Computed values

Formula  Space group  Case  expt.  Functional  Result
Ruddlesden–Popper Sr<sub>3</sub>Co<sub>2</sub>O<sub>5</sub>Cl<sub>2</sub>  -  biaxial ε<sub>∥</sub> = -2%, (001) plane  unstrained Sr3Co2O5Cl2 (I4/mmm): a = 3.914, c = 24.01 Å (diffraction)  PBEsol  lattice constant a 3.725 Å; lattice constant c 24.97 Å; density 5.096 g/cm³; mean distance to the nearest neighbour 2.213 Å; shortest distance from Co to its first shell of neighbours 1.848 Å; longest distance from Co to its first shell of neighbours 1.882 Å
LuScTa<sub>2</sub>O<sub>8</sub>  #8  -  -  r²SCAN  hole mass (harmonic mean over directions) 7.222 m_e
Ag<sub>3</sub>Cu<sub>2</sub>NiSn<sub>2</sub>  #160  -  -  WC  density of states within about 0.2 eV of the Fermi level 0.365 states/eV per atom
CoPd  Pmmn  +1.5% biaxial strain in the (010) plane  unstrained CoPd (Fm-3m): saturation moment per atom = 1.16 μB (extrapolated to 0 K and infinite field, magnetic induction)  PBEsol  net moment 1.06 μB per atom
barium titanate  #221  -  volume = 12.87 Å³/atom (diffraction)  PBE  volume 13.1 Å³ per atom
niobium pentoxide  #25  -  Nb2O5 (phase not stated): density = 4.55 g/cm³  PBE  density 4.975 g/cm³; mean distance to the nearest neighbour 1.927 Å; lattice constant a 3.839 Å; lattice constant b 7.414 Å; lattice constant c 6.234 Å; mean distance from the Nb site to its first shell of neighbours 2.014 Å
Fe<sub>6</sub>Co  #12  biaxial ε<sub>∥</sub> = +1.6%, (001) plane  -  EAM (force field)  volume 11.9 Å³ per atom
AgBiPI  #160  -  -  PET-OMat-S (machine-learned potential)  volume 27.4 Å³ per atom
tungsten diselenide  -  2D sheet  -  PBE0@PBE  theoretical band gap 2.65 eV
Au<sub>2</sub>CuInSn<sub>4</sub>  #31  at 0.5 GPa  -  PBEsol+SOC  density of states within about 0.4 eV of the Fermi level 0.399 states/eV per atom
WReS<sub>2</sub>Te<sub>2</sub>  #187  -  -  LDA  volume 20.6 Å³ per atom
In<sub>2</sub>AlP<sub>3</sub>  #156  lattice fixed to that of In<sub>2</sub>AlAs<sub>3</sub>  -  r²SCAN  lowest optical phonon at the zone centre (negative if imaginary) 56.72 cm⁻¹